Simulation summary

Within r²SCAN, tetragonal sodium thioantimonate in P-42_1c is found to have a r2SCAN band gap before spin-orbit correction of 2.43 eV.
Within r²SCAN, triclinic C24H22N4O8S2 in P-1 is found to have a r2SCAN band gap before spin-orbit correction of 2.60 eV.
rhombohedral B6Sb in R-3m was studied in r²SCAN, where its r2SCAN band gap before spin-orbit correction equals 2.29 eV.
Within r²SCAN, rhombohedral Li2CdGeCl6 in R3 is found to have a r2SCAN band gap before spin-orbit correction of 3.48 eV.
Measurements on LiTaO3 (R3c) find a band gap of 4.64 eV (optical absorption edge). Within r²SCAN, monoclinic lithium tantalate in C2/m is found to have a r2SCAN band gap before spin-orbit correction of 4.13 eV.
Within r²SCAN, orthorhombic RbCeAuS3 in Cmcm is found to have a r2SCAN band gap before spin-orbit correction of 0.94 eV.
Within r²SCAN, orthorhombic ytterbium thioaluminate in Cccm is found to have a r2SCAN band gap before spin-orbit correction of 1.06 eV.
As measured, GeSe0.75S0.25 (alloy, Pnma) has a band gap of 1.27 eV (nanostructure, diffuse reflectance). Within r²SCAN, triclinic ordered GeSe0.75S0.25 in P-1 is found to have a r2SCAN band gap before spin-orbit correction of 1.13 eV.
monoclinic RbSnPO4 in P2_1/m was studied in r²SCAN, where its r2SCAN band gap before spin-orbit correction equals 3.87 eV.
Within r²SCAN, tetragonal BaBiS2F in P4/nmm is found to have a r2SCAN band gap before spin-orbit correction of 1.09 eV.
Within r²SCAN, cubic KPCl6 in F-43m is found to have a r2SCAN band gap before spin-orbit correction of 1.47 eV.
SrCaAs2O7 in P-1 was studied in r²SCAN, where its r2SCAN band gap before spin-orbit correction equals 4.49 eV.
tetragonal CuAuAl2Te4 in I-4 was studied in r²SCAN, where its r2SCAN band gap before spin-orbit correction equals 1.31 eV.
triclinic Cs4Pd(PO4)2 in P-1 was studied in r²SCAN, where its r2SCAN band gap before spin-orbit correction equals 2.41 eV.
Within r²SCAN, monoclinic MgAl6O10 in Cm is found to have a r2SCAN band gap before spin-orbit correction of 4.50 eV.
In the lab, TlBr (cubic, Pm-3m) shows a band gap of 2.68 eV (298 K). Within r²SCAN, orthorhombic thallium(I) bromide is found to have a r2SCAN band gap before spin-orbit correction of 2.43 eV.